DFT results

Compound  Symmetry  Case  Theory  Remark  Result  measured
Sn2SSe3  #164  -  r²SCAN+D3(BJ)  -  density ρ 5.712 g/cm3; mean nearest-neighbour distance 2.721 Å; cell parameter a 3.725 Å; c 24.50 Å; average distance from the Sn site to its 6 nearest neighbors 2.730 Å  -
AlAgCl2Br2  #8  -  PBE+D3(BJ)  -  volume 24.6 Å^3/atom  -
Li4MgCdO4  C2/m  -  GGA-PBEsol  -  density ρ 3.472 g/cm3; mean nearest-neighbour distance 1.971 Å; cell parameter a 10.42 Å; b lattice parameter 3.587 Å; c 6.126 Å; β (conventional cell) 107.3 °  -
Hg3ZnCdSeTe4  Cm  +2.4% biaxial strain in the (010) plane  GGA-PBE  -  strain energy per atom 7.625 meV per atom; mean in-plane stress σ_∥ (positive = tensile) 1.520 GPa  -
WMoSe3Te  -  sheet  optB88-vdW  doubtful  electron affinity (EA) 4.27 eV  -
PtSn2S4Se2  -  nanosheet  HSE06@PBE  -  calculated smallest valence-to-conduction band gap at the same k-point 2.384 eV  -
Cu9MnSrP4  #12  -  GGA-PBE  -  cell parameter a 23.36 Å; b lattice parameter 3.855 Å; c 9.622 Å; β (conventional cell) 95.00 °  -
SnGePb4  #156  pressurized to 1.5 GPa  GGA-PBEsol  -  N(E) within ~0.2 eV of E_F 0.216 states/eV per atom  -
AuLi3  #225  -  PBE+D4  -  C44 30.51 GPa; VRH Poisson's ratio 0.354  -
SnTiBa2O6  #123  -  rigid-ion Morse (force field)  -  G_Hill 91.55 GPa; E_Hill 230.1 GPa; C11 246.7 GPa; C12 109.7 GPa; C13 113.5 GPa; C33 253.2 GPa  -
HfGeO4  I41/a  -  SevenNet-l3i5 (machine-learned potential)  -  volume 10.6 Å^3/atom  volume = 10.34 Å³/atom (diffraction)
Ni2CoSi6  #139  -  revPBE  -  volume 13.3 Å^3/atom  -